Mn$_2$Rh$_2$Co$_2$AlGa (#115) ((1,1) superlattice) was studied in r2SCAN, where its volume equals 12.7 Å^3/atom.
Experiment gives LuTaO4 (P2/c) a volume of 11.92 Å³/atom (diffraction). Within HSE06, M-type lutetium tantalate is found to have a volume of 11.9 Å^3/atom.
TaNbPd (#127) ((1,1) superlattice) was studied in LDA, where its volume equals 16.7 Å^3/atom.
Ce$_2$Au$_2$SiGe (#156) ((1,1) superlattice) was studied in PBEsol, where its volume equals 21.5 Å^3/atom.
Within PBEsol, Co8FeAg (P2/m) (1 + 1 superlattice) is found to have a volume of 11.2 Å^3/atom.
Ba$_2$TaNbO$_6$ (#51) ((2,2) superlattice) was studied in r2SCAN, where its volume equals 13.8 Å^3/atom.
HfZrNi$_2$Au$_2$Al$_2$ (#164) ((2,2) superlattice) was studied in PBEsol, where its volume equals 16.1 Å^3/atom.
In the lab, Cu3Sn (Pmmn) shows a volume of 14.05 Å³/atom (diffraction). ε-Cu$_3$Sn (#59) was studied in PBEsol, where its volume equals 13.8 Å^3/atom.
TaRhCoCd (#119) was studied in PBEsol, where its volume equals 14.7 Å^3/atom.
As measured, BaTiS3 (P63/mmc) has a volume of 22.92 Å³/atom (diffraction). barium titanium sulfide (#221) was studied in PET-MAD-S 1.6 (machine-learned potential), where its volume equals 22.5 Å^3/atom.
GeInBiSe (#156) was studied in HSE06+D3, where its volume equals 30.7 Å^3/atom.
Co$_3$Ru$_3$Al$_5$Ge (#65) ((2,2) superlattice) was studied in MACE-MPA-0 (machine-learned potential), where its volume equals 12.7 Å^3/atom.
Within r2SCAN, B2 IrAl (Pm-3m) is found to have a volume of 13.4 Å^3/atom.
Within MACE-MPA-0 (machine-learned potential), TaCo$_4$Cu (#216) is found to have a volume of 12.1 Å^3/atom.
Within r2SCAN, Ta$_4$ReWCr$_2$ (#25) is found to have a volume of 15.6 Å^3/atom.
Within HSE06, Ba$_2$Au$_2$GaSn (#14) ((2,2) superlattice) is found to have a volume of 27.7 Å^3/atom.